Simulation summary

Eu₃MoC₇ [Cmcm] by PBE+U → atomic volume 15.3 Å^3/atom
CoNi₆Al [P4/mmm] by MACE-MPA-0 (machine-learned potential) → atomic volume 11.1 Å^3/atom
Li₃PS₂Se₂ [Fmm2] by DFT (PBE) → atomic volume 21.9 Å^3/atom
Al₂Ga₃N₃P₂ [R3m] by DFT (LDA) → atomic volume 14.2 Å^3/atom
Pb2TiSnO6 [Fm-3m] by MACE-MPA-0 (machine-learned potential) → atomic volume 13.3 Å^3/atom
MgCd₂SSe₂ [Imm2], (001) in-plane biaxial strain of -1.2% by AM05 → atomic volume 26.3 Å^3/atom
double perovskite Ca₂FeMoO₆ by PBE+U → atomic volume 12.1 Å^3/atom; vs experiment: volume 11.52 Å³/atom (diffraction)
HfSn₂S₆ [C2/m], at 6 gigapascals by PBE+D3(BJ) → atomic volume 19.8 Å^3/atom
Al₃PAsSb [P3m1], at 8 gigapascals by PET-MAD-S 1.6 (machine-learned potential) → atomic volume 21.8 Å^3/atom
ordered Ga₀.₁₂₅Al₀.₈₇₅P [R3m], (112̄0) in-plane biaxial strain of -1% by PET-MAD-S 1.6+D3(BJ) (machine-learned potential) → atomic volume 19.9 Å^3/atom
Co₂ZrSi₆ [P3̄m1], (112̄0) in-plane biaxial strain of +2% by DFT (PBEsol) → atomic volume 14.7 Å^3/atom
MoSeTe [P3m1], -0.75% biaxial strain in the (0001) plane by PBE+D3(BJ) → atomic volume 21.6 Å^3/atom